DFT results

TaPd₃ in P6₃/mmc by r2SCAN+rVV10 -> DOS within ~0.2 eV of E_F 0.461 states/eV per atom
PtPd₂Li in P4/mmm by r2SCAN+rVV10 -> formation energy -0.30 eV per atom
Te₄Bi₃AsSe₂ in Cm by HSE06+D3(BJ) -> formation energy -0.24 eV per atom
WC-type MoN, +2.4% shear deformation between [112̄0] and [0001] by DFT (r2SCAN) (remark: without LO-TO splitting) -> maximum zone-center phonon frequency (no LO-TO splitting) 533 cm⁻¹
BF₂ in P2₁/c, at 1 gigapascals by rVV10 -> mean atomic volume 12.2 Å³/atom; vs lab value: BF2 (P21/c) at ambient pressure: volume 14.07 Å³/atom (diffraction)
HfSnSSe₃ in P3m1, at 1.5 gigapascals by hybrid DFT (HSE06) -> theoretical minimum vertical band gap 1.691 eV
famatinite-type Cu₃SbSe₄ by HISS (remark: doubtful) -> theoretical minimum vertical band gap 0.259 eV; vs lab value: band gap 0.31 eV (300 K, reported gaps scatter widely, probably defects, absorption)
BaSr₅SSe₃Te₂ in Cm, -0.8% axial strain in the [100] direction by SOGGA -> strain energy E_s 0.543 meV/atom, uniaxial stress (tension positive) -0.671 GPa
Cu3Au-type MnNi₃, -2% axial strain in the [001] direction by DFT-PBEsol -> mean atomic volume 10.7 Å³/atom; vs lab value: unstrained MnNi3 (Pm-3m): volume 11.60 Å³/atom (diffraction)
TiPH in F4̄3m by rVV10 -> mean atomic volume 14.5 Å³/atom
Ta₂W₄Nb in R3̄m by hybrid DFT (HSE06) -> single-crystal elastic constant C33 364.0 GPa, single-crystal elastic constant C44 99.06 GPa, polycrystalline Poisson's ratio ν (Hill average) 0.369, polycrystalline longitudinal sound velocity 4.668 km s⁻¹, aggregate shear-wave velocity V_S 2.125 km s⁻¹, Debye temperature (elastic) 279.8 K
LaAlSeS in Pm by AM05 (remark: doubtful) -> effective mass of electrons 0.70 m_0
Ga₄AlP₂Bi₃ in R3m by optB86b-vdW -> theoretical electronic band gap 0.00 eV
SrZrP2O8 in C2/m by DFT-PBEsol -> theoretical minimum vertical band gap 4.120 eV
Ti2Co3Al in Cmmm by DFT-PBEsol -> mean atomic volume 12.3 Å³/atom
Ba6Na2CdIn3 in Immm by DFT-PBEsol -> mean separation ⟨d⟩ between sodium and its 8 closest neighbors 3.727 Å